First-principles data

Compound & Space group & System & Method & Remark & Result & experiment \\
\hline
ordered Ba$_{0.5}$Sr$_{0.5}$RuO$_3$ & P4/mmm, #123 & - & SevenNet-0 (machine-learned potential) & - & lowest q = 0 optical phonon frequency ν$_{opt}$ (minus sign if imaginary) 61.35 cm-1 & - \\
O3-CoNaO$_2$ & - & - & WC & - & hole effective mass m$_h$* harmonically averaged over directions 4.272 m0 & - \\
body-centered cubic Ir & - & - & r2SCAN+rVV10 & - & cell volume per atom 14.8 Å^3/atom & Ir (Fm-3m): volume 14.15 Å³/atom (diffraction) \\
intermetallic WMoCuAl₅ & #123 & +0.8% (001) biaxial strain & DFT-PBE & - & E$_{strain}$ 1.819 meV/atom & - \\
ScSb$_3$Se$_3$Te$_3$ & Cm, #8 & - & DFT-PBE & doubtful & CBM effective mass 0.43 m0 & - \\
Cr$_2$FeGe$_2$O$_8$ & P2$_1$/c, #14 & - & DFT-r2SCAN & - & magnetization M 0.15 μB per atom & - \\
Ga$_3$SbTe$_6$ & R3m, #160 & - & PBE+D3(BJ) & - & formation energy per atom -0.16 eV atom⁻¹ & - \\
TaWIr2 & P4/mmm & - & DFT-PBEsol & - & volumetric mass density 20.50 g/cc; average nearest-neighbor distance 2.751 Å; length of lattice vector a 2.793 Å; unit-cell edge length c 7.778 Å; average W-site bond length (12 nearest neighbors) 2.756 Å & - \\